With DFT-HSE06, we obtain for orthorhombic Br1 Cl2 Cs3 (space group Immm) (-3.6% uniaxial deformation along [100]) a calculated Eg (direct) of 5.833 eV. With DFT-HSE06, we obtain for hexagonal indium niobium carbide (InNbC2) (space group P63mc) a calculated Eg (direct) of 1.570 eV. Calculations on cubic As1 In4 P3 (space group P-43m) with DFT (LDA) yield a calculated Eg (direct) of 0.342 eV. With HSE06@PBE, we obtain for monoclinic Cd2 S3 Te3 Zn4 (space group Cm) ((001) biaxial strain, ε = +3%) a calculated Eg (direct) of 1.348 eV. With DFT-PBEsol, we obtain for ScInAlN3 (space group I4mm) (+1.5% biaxial strain in the (001) plane) a calculated Eg (direct) of 0.954 eV. Calculations on a sheet of PtS2 (+2% biaxial strain in its plane) with DFT-HSE06 yield a calculated Eg (direct) of 2.551 eV. Calculations on tetragonal Ge1 O4 Sn1 (space group I41/a) with LAK yield a calculated Eg (direct) of 1.828 eV. With DFT-HSE06, we obtain for tetragonal Ca1 O6 Sr1 Ti1 Zr1 (space group P-42c) a calculated Eg (direct) of 4.446 eV. Calculations on InGa5As6 (space group P3m1) (-3% uniaxial strain along [0001], other dimensions held) with DFT-r2SCAN yield a calculated Eg (direct) of 0.509 eV. Calculations on monoclinic La1 O7 Sc1 Si2 (space group C2) with DFT-r2SCAN yield a calculated Eg (direct) of 5.437 eV. Measurements on Al0.5Ga1.5O3 (alloy, monoclinic beta, C2/m) find a band gap of 5.15 eV (film, XPS energy loss onset). With HSE06@PBE, we obtain for monoclinic gallium aluminum oxide (Ga3AlO6) (space group Cm) ((010) biaxial strain, ε = -1.5%) a calculated Eg (direct) of 4.768 eV. In the lab, RuSi (P213) shows a band gap of 0.31 eV (activated resistivity). Calculations on cubic ruthenium silicide (RuSi) (space group F-43m) with DFT-PBE yield a calculated Eg (direct) of 0.420 eV. Calculations on monoclinic Al2 B1 Ga3 N6 (space group Cm) with HSE06@PBE yield a calculated Eg (direct) of 4.363 eV. Calculations on a two-dimensional crystal of lead oxide (PbO) (uniaxial strain of +3% in the sheet plane, transverse to the shortest primitive vector, no Poisson relaxation) with DFT-PBEsol yield a calculated Eg (direct) of 2.442 eV. With DFT-PBEsol, we obtain for Ti2N2O (space group Cmc21) a calculated Eg (direct) of 2.116 eV. Calculations on trigonal cadmium mercury selenide (CdHgSe2) (space group P3m1) (under biaxial strain of -4.5% in the (11-20) plane, other dimensions fixed) with PBE+D3 (remark: doubtful: the gap is so narrow that the bands may be crossed or inverted) yield a calculated Eg (direct) of 0.181 eV. Experimentally, CdS (P63mc) has a band gap of 2.5 eV (wurtzite). With PBE0@PBE, we obtain for hexagonal CdS a calculated Eg (direct) of 2.870 eV. With DFT-PBE, we obtain for In3Ga2AlN6 (space group P3m1) a calculated Eg (direct) of 0.505 eV. Calculations on TiSiC2 (space group P3m1) (+1.6% biaxial strain in the (0001) plane, other dimensions held) with DFT (LDA) yield a calculated Eg (direct) of 0.757 eV. With PBE0@PBE, we obtain for NaTlSb2Te4 (space group C2/m) a calculated Eg (direct) of 1.544 eV. With DFT-PBE, we obtain for orthorhombic Ge1 O4 Zr1 (space group Pmn21) ((100) biaxial strain, ε = -1.5%) a calculated Eg (direct) of 1.986 eV. With HSE06@PBE, we obtain for monoclinic Ge6 Si5 Sn1 (space group C2) ((010) biaxial strain, ε = -2%) (remark: doubtful: the step to a band edge, which was taken from another method's bands, may not hold here) a calculated Eg (direct) of 0.839 eV. With rSCAN, we obtain for trigonal indium aluminum arsenide (In2AlAs3) (space group P3m1) a calculated Eg (direct) of 0.645 eV. With DFT-PBE, we obtain for monoclinic hafnium zirconium titanium oxide (HfZr2TiO8) (space group Pm) a calculated Eg (direct) of 2.421 eV.